Calculated properties

Calculations on GaSe (space group P-6m2) with LDA yield a bulk modulus of 32 GPa. When it is measured, the bulk modulus is 34 GPa (give or take 2, by compression).
Calculations on W2Hf2S7Se (space group Pm) with r2SCAN+D3(BJ) yield a density of 7.087 g/cm³, a mean distance to the nearest neighbour of 2.452 Å, a lattice constant a of 5.884 Å, a lattice constant b of 3.320 Å, a lattice constant c of 12.33 Å and a β of the conventional cell of 90.20 °.